Computed values

Cl$_6$NiRbW (Pmc2$_1$) | r2SCAN+U+rVV10 | net moment 0.00 μB/atom
As2TeSe2 (Cm) | r2SCAN+D4 | volume 29.5 Å³/atom
IrKSe$_2$ (P6$_3$/mmc) | GGA-PBE | net moment 0.00 μB/atom
BaMn$_2$O$_6$Pu (P4/mmm) | r2SCAN+U | largest atomic moment 4.33 μB | magnetisation 1.18 T | size of the spin polarisation at Fermi level 100 %
Ba2AgUO6 (I4/mmm) | r2SCAN+U | energy of formation -2.69 eV/atom
B$_7$ReW (P$\bar{3}$m1) | r2SCAN meta-GGA | volume 8.3 Å³/atom
CrFe$_4$O$_8$ (Cm) | r2SCAN+U | density 4.58 g/cm³ | energy above competing phases 148 meV/atom
ClO$_3$SmTi (C2/m) | HSE06 hybrid DFT (remark: 4f levels left out) | calculated least direct gap 5.01 eV
BiSb (R3m), orbitals: Bi Sb | r2SCAN+D4 | share of Bi p at the bottom of a free layer's empty states 44 % | share of Sb s at the bottom of a free layer's empty states 3 % | share of Sb p at the bottom of a free layer's empty states 44 %
F$_3$PbRb (P2$_1$/c) | r2SCAN meta-GGA | density 5.35 g/cm³ | energy above competing phases 35 meV/atom | cohesive energy 3.90 eV/atom
Fe3Co3AsP2 (Imm2) | r2SCAN meta-GGA | net moment 1.33 μB/atom
Au$_3$Mg (Pm$\bar{3}$m) | r2SCAN meta-GGA | volume 17.3 Å³/atom; vs lab value: Au3Mg (Cmcm): volume 16.92 Å³/atom (diffraction)